According to r2SCAN+rVV10, Sr₂C₃ON₄(CO₃) [P1, triclinic] has a volume of 12 Å3/atom. At the DFT (r2SCAN) level, LiUHf₂N₄ [I4/mmm, tetragonal] shows a volume of 12 Å3/atom. According to DFT (r2SCAN), CaZrNb₂N₄ [Pnnm, orthorhombic] has a volume of 12 Å3/atom. At the DFT (r2SCAN) level, Pd₂Pb [Pnma, orthorhombic] shows a volume of 18 Å3/atom. According to DFT (r2SCAN), MnTcO₄ [I4₁md, tetragonal] has a volume of 10 Å3/atom. According to DFT (PBE), CoPd2H2 [I4/mmm] has a volume of 10 Å3/atom. At the r2SCAN+U+rVV10 level, FeMoI4Cl [C2/m] shows a volume of 33 Å3/atom. At the DFT (r2SCAN) level, BaSiO₃ [Pnma, orthorhombic] shows a volume of 16 Å3/atom. According to DFT (PBEsol), ThCr2Si2-type LaNi₂As₂ has a volume of 17 Å3/atom. At the DFT (r2SCAN) level, SrFe₂Se₄ [I-4, tetragonal] shows a volume of 28 Å3/atom. According to HSEsol, KGeTaO₅ [Pna2₁, orthorhombic] has a volume of 15 Å3/atom. Experimentally, KGeTaO5 (Pna21) has a volume of 15.31 Å³/atom (diffraction). At the DFT (r2SCAN) level, SrBiTe [Pmn2₁, orthorhombic] shows a volume of 38 Å3/atom. At the DFT (PBE) level, Na3FeO4 [P21] shows a volume of 15 Å3/atom. At the DFT (r2SCAN) level, Ce₂FeRu₃ [R-3m, rhombohedral] shows a volume of 18 Å3/atom. At the DFT (PBE) level, Sc₃AlO₆ [R-3, rhombohedral] shows a volume of 11 Å3/atom. At the DFT (r2SCAN) level, EuLuCuS₃ [Cmcm, orthorhombic] shows a volume of 21 Å3/atom. According to r2SCAN+U, BeCo₂OF₄ [I4₁/amd, tetragonal] has a volume of 11 Å3/atom. According to r2SCAN+rVV10, Heusler Ni₂VGa has a volume of 12 Å3/atom. Measurements on Ni2VGa (Fm-3m) find a volume of 12.23 Å³/atom (diffraction). According to r2SCAN+rVV10, RbCu₂As₄ [I4/mmm, tetragonal] has a volume of 22 Å3/atom. At the r2SCAN+rVV10 level, KCN [Imm2] shows a volume of 22 Å3/atom. At the DFT (r2SCAN) level, DyRhTe [F-43m, cubic] shows a volume of 23 Å3/atom. At the r2SCAN+rVV10 level, BaCd2P2 [I4/mmm] shows a volume of 24 Å3/atom. At the r2SCAN+rVV10 level, NbOBrF₂ [Pc, monoclinic] shows a volume of 19 Å3/atom. According to r2SCAN+rVV10, KTaS₃ [Pnma, orthorhombic] has a volume of 23 Å3/atom. According to DFT (r2SCAN), HgPt₃O₄ [Cmmm, orthorhombic] has a volume of 14 Å3/atom. According to r2SCAN+rVV10, InBr₃ [C2/m, monoclinic] has a volume of 31 Å3/atom. Experimentally, it has a volume of 30.33 Å³/atom (diffraction). According to r2SCAN+rVV10, KB₅O₇(OH)₂ [P2₁/c, monoclinic] has a volume of 10 Å3/atom. Experimentally, it has a volume of 10.90 Å³/atom (100 K, diffraction). According to DFT (r2SCAN), rock-salt YS has a volume of 21 Å3/atom. Experiment gives it a volume of 20.65 Å³/atom (diffraction). At the DFT (PBE) level, Ba₂BiI [R-3m, rhombohedral] shows a volume of 48 Å3/atom. According to DFT (r2SCAN), ScZr₂Ge₂ [P4/mbm, tetragonal] has a volume of 20 Å3/atom. According to DFT (r2SCAN), CsBaPtAu [F-43m, cubic] has a volume of 32 Å3/atom. At the DFT (r2SCAN) level, NaBeSb [P-6m2] shows a volume of 24 Å3/atom. In the lab, NaBeSb (P63/mmc) shows a volume of 23.10 Å³/atom (diffraction).